Computed values

PET-OMat-S (machine-learned potential) run on (001) Hf₃Zr₂ surface [No. 12], thickness t = 14.5 Å finished: surface energy γ = 1.84 J/m^2
PBE run on Ba₂ZrSnO₆ [No. 225], titanium incorporated on the tin sublattice (TiSn), 1/4 substitution finished: substitutional energy = -4.23 eV
r2SCAN run on FeB-type TiSi, neutral interstitial boron atom (Bᵢ), 32 atoms per supercell finished: DOS near EF (about ±0.4 eV) = 0.388 states/eV per atom
PBEsol run on (010) Co₂AgCu surface [No. 8], thickness t = 7.7 Å finished: ⟨dNN⟩ = 2.383 Å, film thickness t from the outermost nuclear positions = 6.774 Å, minimum nearest-neighbour distance = 2.267 Å
PET-OMat-S+D3(BJ) (machine-learned potential) run on SiPBr [Ima2], Te substituting for Br, 1 in 10 finished: substitutional energy = 1.03 eV
PBEsol run on (101̄1) BaCd₂Sb₂ surface [No. 164], thickness t = 7.3 Å finished: VBM depth below vacuum = 3.77 eV
r2SCAN run on AgPS₃ [No. 12] finished: volume = 22.1 Å³/atom [lab value: volume = 21.13 Å³/atom (diffraction)]
CHGNet 0.3.0 (machine-learned potential) run on (100) HfTiO₄ surface [No. 5], thickness t = 9.7 Å finished: surface energy γ = 0.84 J/m^2
PBE run on (010) Si₂COS surface [No. 9], thickness t = 12.3 Å finished: CBM depth below vacuum = 3.83 eV
HSE06 run on TiSn3S4Se4 [P3m1] finished: calculated largest eigenvalue gap in the neighborhood of the Fermi level = 0.977 eV, calculated HOMO-LUMO gap = 0.977 eV
PBE run on Zr3Ge3N8 [C2] finished: a = 9.740 Å, b = 7.587 Å, lattice parameter c = 6.831 Å, density = 5.492 g/cm³, ⟨dNN⟩ = 1.910 Å, conventional unit cell angle β = 133.7 deg
WC run on GeSiO₄ [No. 20], bismuth incorporated on the germanium sublattice (BiGe), 1/4 substitution finished: net μ_spin per cell = 1 μ_B, maximum atom-resolved spin moment = 0.173 μ_B